{"formula": "monoclinic SrO2", "sg": "C2/c, no. 15", "experiment": "SrO2 (I4/mmm): volume = 13.76 Å³/atom (diffraction)", "xc": "vdW-DF-cx", "volume per atom [A^3/atom]": 15}
{"formula": "monoclinic AlCaCuSe3", "sg": "Cm, no. 8", "xc": "SevenNet-l3i5 (machine-learned potential)", "volume per atom [A^3/atom]": 26}
{"formula": "orthorhombic AgAl5", "sg": "Pmma, no. 51", "xc": "r2SCAN-L", "volume per atom [A^3/atom]": 16}
{"formula": "orthorhombic ordered NaGaSe0.5Te1.5", "sg": "Fmm2, no. 42", "case": "-2.4% biaxial strain in the (010) plane", "xc": "PBEsol", "volume per atom [A^3/atom]": 26}
{"formula": "TaMo15", "sg": "Pm-3m", "case": "+1.5% biaxial strain in the (001) plane", "xc": "SevenNet-0 (machine-learned potential)", "volume per atom [A^3/atom]": 16}
{"formula": "orthorhombic Hf4C3Se", "sg": "Cmmm, no. 65", "xc": "MACE-MPA-0 (machine-learned potential)", "volume per atom [A^3/atom]": 14}
{"formula": "monoclinic ordered Ga0.4Al0.6P", "sg": "Cm, no. 8", "case": "+1.5% uniaxial strain along [100]", "xc": "MACE-MPA-0+D3(BJ) (machine-learned potential)", "volume per atom [A^3/atom]": 20}
{"formula": "SrAg2Sn2", "sg": "Pmmn", "experiment": "SrAg2Sn2 (I4/mmm): volume = 25.58 Å³/atom (diffraction)", "xc": "PBEsol", "volume per atom [A^3/atom]": 25}
{"formula": "tetragonal ordered InP0.5As0.5", "sg": "P-4m2, no. 115", "xc": "PBEsol", "volume per atom [A^3/atom]": 27}
{"formula": "Ti6PdSn", "sg": "R-3", "xc": "PET-OMat-S (machine-learned potential)", "volume per atom [A^3/atom]": 17}
{"formula": "Pt4SiGe3", "sg": "Pm", "xc": "r2SCAN", "volume per atom [A^3/atom]": 16}
{"formula": "orthorhombic Al2GaPAs2", "sg": "Imm2, no. 44", "case": "-2% biaxial strain in the (100) plane", "xc": "GFN1-xTB (tight binding)", "volume per atom [A^3/atom]": 22}
{"formula": "tetragonal IrTaGe", "sg": "P-42m, no. 111", "xc": "PET-MAD-S 1.6 (machine-learned potential)", "volume per atom [A^3/atom]": 18}
{"formula": "cubic SnCuAg2", "sg": "Fm-3m, no. 225", "xc": "r2SCAN", "volume per atom [A^3/atom]": 17}
{"formula": "tetragonal HfCrF6", "sg": "I4/mmm, no. 139", "case": "at 9 GPa", "xc": "PBEsol", "volume per atom [A^3/atom]": 15}
{"formula": "monoclinic Zr2HfSTe5", "sg": "Cm, no. 8", "case": "-0.5% biaxial strain in the (001) plane", "xc": "rev-vdW-DF2", "volume per atom [A^3/atom]": 29}